DFT results

According to HSE06, Na4Se3S (P3m1) has a volume of 24.8 Å³/atom.
At the r²SCAN level, Ag3Sb (Pmmn, no. 59) (remark: without LO-TO splitting) shows a highest zone-center phonon of 134 cm-1.
According to HSEsol, Ga5Rh4Ru (P4/mmm, no. 123) has a volume of 13.1 Å³/atom.
At the r²SCAN level, Cu2AgMg (I-4m2, no. 119) shows a formation energy of -0.01 eV/atom.
According to r²SCAN+rVV10, RuSeF (P3m1, no. 156) has a density of 6.797 g/cm³, a mean distance to the nearest neighbour of 2.322 Å, a lattice constant a of 3.265 Å, a lattice constant c of 5.268 Å and a mean distance from the Se site to its 3 nearest neighbours of 2.374 Å.
At the HSE06 level, TlAg2NaCl6 (R3, no. 146) shows a theoretical band gap of 2.33 eV.
At the LDA level, FeCo2Si (Fm-3m, no. 225) (-3.6% uniaxial strain along [001]) shows a density of states within about 0.2 eV of the Fermi level of 1.346 states/eV per atom, a mean Fermi velocity of 2.003 10⁵ m/s, a spin polarisation near the Fermi level of -66.18 %, a largest spin moment on one atom of 2.439 μB, an energy relative to the unstrained cell of 2.800 meV/atom and a uniaxial stress, positive in tension of -3.025 GPa. As measured, unstrained FeCo2Si (L2_1 full Heusler, Fm-3m) has an ordered moment of 2.6 μB (for Fe, 300 K, XMCD at L2).
At the optPBE-vdW level, ThLiNS (R-3m, no. 166) shows a hole mass (harmonic mean over directions) of 1.096 m_e, a shear modulus (Hill average) of 48.28 GPa, a Young's modulus (Hill average) of 122.3 GPa, an elastic constant C11 of 164.5 GPa and an elastic constant C12 of 75.03 GPa.
At the PBEsol level, Ag (Fm-3m) (+2% uniaxial strain along [110], other dimensions held) shows a density of states within about 0.2 eV of the Fermi level of 0.266 states/eV per atom, a mean Fermi velocity of 14.09 10⁵ m/s, a Drude plasma energy (mean over directions) of 9.143 eV, a resistivity times mean free path, ρλ (mean over directions) of 8.426 10⁻¹⁶ Ω m², an energy relative to the unstrained cell of 3.321 meV/atom and a uniaxial stress, positive in tension of 3.279 GPa. In experiments on unstrained Ag (Fm-3m), the plasma energy is 9.2 eV (optical constants).
At the PBEsol level, Cd3MgS2Se2 (R3m, no. 160) (at 6 GPa) shows a volume of 23.6 Å³/atom.
According to LDA, C15 V2Ta (Fd-3m, no. 227) has a density of states within about 0.2 eV of the Fermi level of 1.385 states/eV per atom.
According to optB88-vdW, SnPt2AgSr (I-4m2, no. 119) has a density of states within about 0.2 eV of the Fermi level of 0.452 states/eV per atom.
At the vdW-DF2 level, AlGa3SeTe2S3 (Cm, no. 8) (remark: doubtful: it includes the strain energy of another functional's geometry) shows an energy of mixing from Ga3AlSeTe5 and Ga3AlSeS5 in the Cm structure of 46.25 meV/atom.
At the PET-OMAD-S (machine-learned potential) level, In2CuAuSe4 (I-4, no. 82) shows a volume of 25.6 Å³/atom.
At the r²SCAN level, Al2W2Ti (P4/mbm, no. 127) shows a resistivity at 300 K of 52.2 μΩ cm.
According to PET-OMat-S (machine-learned potential), HfTiMoPt (P4mm) (remark: without LO-TO splitting) has a highest zone-center phonon of 264 cm-1.
According to LDA, Cu2NiSr (R3m, no. 160) (remark: without LO-TO splitting) has a highest zone-center phonon of 280 cm-1.
At the HSE12s+SOC level, AlSc2Zr (P4/mmm) shows a density of states within about 0.2 eV of the Fermi level of 0.689 states/eV per atom and a mean Fermi velocity of 3.628 10⁵ m/s.
According to TASK, TlSbF4 (C2, no. 5) (+2% biaxial strain in the (001) plane) has a theoretical band gap of 5.97 eV.
At the r²SCAN+D3(BJ) level, α-PtO2 (P63mc, no. 186) (+2% biaxial strain in the (0001) plane) (remark: without LO-TO splitting) shows a highest zone-center phonon of 578 cm-1. When unstrained PtO2 (α, P-3m1) is measured, the highest zone-centre phonon is 560 cm⁻¹ (Eg, highest of Raman-active modes only, Raman scattering).
At the optPBE-vdW level, Sc2Ba3O7 (I4/mmm, no. 139) shows a density of states within about 0.4 eV of the Fermi level of 0.994 states/eV per atom.
At the optB88-vdW level, PdBaGe3 (I4mm, no. 107) (remark: without LO-TO splitting) shows a highest zone-center phonon of 181 cm-1.
At the LDA level, SiSSe (C2/m, no. 12) (at 1 GPa) shows a theoretical smallest direct gap of 2.450 eV.
According to PBEsol, AgKC2 (P4/mmm, no. 123) (-0.75% biaxial strain in the (110) plane) has a volume of 23.2 Å³/atom.
According to PET-OMAD-S (machine-learned potential), InSe (Pnnm, no. 58) has a volume of 25.6 Å³/atom.
According to r²SCAN, Cu8SF6 (R-3) has a formation energy of -0.98 eV/atom.
At the r²SCAN level, SnCuY (P4/nmm, no. 129) shows a formation energy of -0.65 eV/atom.
At the r²SCAN level, epsilon1-Cu3Ge (Pmmn, no. 59) (-1.5% uniaxial strain along [001], other dimensions held) shows a mean distance to the nearest neighbour of 2.552 Å, a shortest distance from Cu to its first shell of neighbours of 2.543 Å and a longest distance from Cu to its first shell of neighbours of 2.635 Å.
According to SevenNet-0 (machine-learned potential), W2AlGaS8 (Cm) has a formation energy of -0.58 eV/atom.
According to WC, TiSiO4 (P2/c, no. 13) has a theoretical band gap of 2.26 eV.
According to PET-OMat-S (machine-learned potential), NaCl-type BaO (+1% biaxial strain in the (001) plane, other dimensions held) has a lowest optical phonon at the zone centre (negative if imaginary) of 64.04 cm⁻¹.
At the LDA level, 3R-MoSe2 (+2.4% biaxial strain in the (0001) plane) shows a volume of 19.9 Å³/atom.